| Crystal | Symmetry | Case | Theory | Remark | Result | experimental value |
|---|---|---|---|---|---|---|
| monoclinic PdTiSi$_2$ | #11 | (010) slab, 3.5 Å film | GGA-PBEsol | - | electronic density of states near the Fermi level (within about 0.2 eV) 0.831 states/eV per atom | - |
| monoclinic ordered In$_{0.4}$Ga$_{0.2}$Al$_{0.4}$P | #8 | (010) slab, 7.9 Å film | HSE06@PBE | - | calculated minimum direct energy gap 2.364 eV | - |
| HfSe$_2$ (hafnium(IV) selenide) | - | freestanding sheet | GGA-PBE | - | E$_{vac}$ − E$_{CBM}$ 4.94 eV | - |
| LaYAl2O6 | R32 | neutral O vacancy (5-fold site), 40-atom cell, from the pure elements | MACE-MPA-0+D3(BJ) (machine-learned potential) | - | defect formation energy 6.70 eV | - |
| cubic Al$_{12}$Mo | #204 | - | GGA-PBEsol | - | electronic density of states near the Fermi level (within about 0.4 eV) 0.321 states/eV per atom | - |
| FeB-type titanium monosilicide | - | (010) slab, 5.4 Å film | GGA-PBEsol | - | surface energy per unit area 2.15 J/m^2 | - |
| 6R-TaS2 | R3m | sheet, 2 layers | GGA-PBEsol | doubtful | work function φ 5.93 eV | TaS2 (P63/mmc): work function = 5.6 eV |
| monoclinic AlGa$_2$P$_2$As | #8 | (010) slab, 7.8 Å film | GGA-PBEsol | - | E$_{vac}$ − E$_{CBM}$ 4.27 eV | - |
| monoclinic VTiSi$_4$ | #13 | (001) slab, 8.1 Å film | r2SCAN+rVV10 | - | electronic density of states near the Fermi level (within about 0.2 eV) 0.578 states/eV per atom | - |
| tetragonal SnGaTe$_2$ | #123 | (110) slab, 15.2 Å film | rev-vdW-DF2 | doubtful: it includes the strain energy of another functional's geometry | surface energy per unit area 0.31 J/m^2 | - |
| TiGeSi | C2/c | (001) surface, 10.8 Å film | DFT-LDA | - | work function φ 4.16 eV | - |
| orthorhombic Au$_2$O$_3$ (gold sesquioxide) | #43 | (010) slab, 9.6 Å film | GGA-PBEsol | - | calculated energy band gap 0.22 eV | - |
| gamma-HMnO2 | P21/c | F substituting for O (3-fold site), 1 in 16 | r2SCAN+rVV10 | doubtful | net spin magnetic moment per cell 0.085 Bohr magnetons; max. atomic spin moment m$_s$ 3.650 Bohr magnetons | - |
| orthorhombic Al$_4$TaTi | #38 | (010) slab, 7.7 Å film | GGA-PBE | doubtful: it includes the strain energy of another functional's geometry | surface energy per unit area 1.73 J/m^2 | - |
| L10 FeNi | #123 | (110) slab, 5.2 Å film | WC | doubtful: it includes the strain energy of another functional's geometry | surface energy per unit area 2.75 J/m^2 | - |
| monoclinic WZrS$_4$ | #7 | substitutional Sb impurity at the S site (next to 5 S, 2 W and 2 Zr), 12.5% Sb | PBE+SOC | - | electronic density of states near the Fermi level (within about 0.4 eV) 0.490 states/eV per atom | - |
| trigonal Zn$_2$MgTe$_3$ | #156 | substitutional As impurity at the Te site (next to 4 Zn), 1 in 12 | GGA-PBE | - | calculated maximum bandgap in the neighbourhood of the Fermi energy 1.357 eV; calculated energy gap between occupied and unoccupied states 0.000 eV | - |
| tetragonal ordered Ge$_{0.2}$Si$_{0.8}$C | #82 | substitutional Sb impurity at the Ge site, 1 in 4 | rSCAN | doubtful: it includes the strain energy of another functional's geometry | substitution energy 2.98 eV | - |
| stishovite (SiO2) | P42/mnm | (100) surface, 12.6 Å film | DFT-LDA | - | IP 8.80 eV | SiO2 (amorphous): ionisation energy = 9.4 eV |
| Na3OCl | Pm-3m | neutral O vacancy, 35-atom cell, from the pure elements | r2SCAN meta-GGA | doubtful: it includes the strain energy of another functional's geometry | defect formation energy 5.74 eV | - |
| cubic W (wolfram) | #229 | (110) slab, 6.7 Å film | GGA-PBEsol | - | mean nearest-neighbor separation 2.676 Å; geometric slab thickness excluding atomic radii 4.324 Å; closest atom–atom distance 2.676 Å | - |
| ZnInGaTe4 | I-4 | - | r2SCAN+rVV10 | doubtful: it includes the strain energy of another functional's geometry | ZnIn$_2$Te$_4$–ZnGa$_2$Te$_4$ mixing energy (I$\bar{4}$ endmembers as reference) 2.857 meV per atom | - |
| Nb3Co5Ni3 | Cm | - | GGA-PBEsol | doubtful: it includes the strain energy of another functional's geometry | E$_{form}$ -0.15 eV/atom | - |
| triclinic ordered MoS$_{1.5}$Se$_{0.5}$ | #2 | - | PBE+D3(BJ) | - | unit-cell edge length a 3.180 Å; unit-cell parameter b 5.502 Å; lattice constant c 12.65 Å | - |
| tetragonal ZnPtO$_2$ | #129 | freestanding sheet, 1 layer | HSE06@PBE | - | calculated energy band gap 2.18 eV | - |
| TiCu | - | (100) film, about 8 Å thick, with Co for the outermost Cu | vdW-DF-cx | - | calculated energy band gap 0.00 eV | - |
| tetragonal CoLaSi | #129 | - | SevenNet-0 (machine-learned potential) | - | E$_{form}$ -0.71 eV/atom | - |
| monoclinic ZnMg$_2$Cl$_6$ | #12 | - | PBE+D3 | - | effective mass of electrons 0.52 mₑ | - |
| cubic RbCsGeF$_6$ | #216 | - | PBE+D3(BJ) | - | K$_0$ 18 GPa | - |
| orthorhombic ordered Ga$_{0.6}$Al$_{0.4}$As | #44 | (100) slab, 6.1 Å film | GGA-PBE | - | mean nearest-neighbor separation 2.478 Å; geometric slab thickness excluding atomic radii 4.561 Å; closest atom–atom distance 2.454 Å | - |
| rhombohedral ordered In$_{0.5}$Al$_{0.5}$P$_{0.5}$As$_{0.5}$ | #160 | - | GGA-PBEsol | - | calculated maximum bandgap in the neighbourhood of the Fermi energy 0.544 eV; calculated energy gap between occupied and unoccupied states 0.544 eV | - |
| orthorhombic WCrB$_2$ | #38 | (010) slab, 4.5 Å film | DFT-LDA | doubtful | work function φ 4.87 eV | - |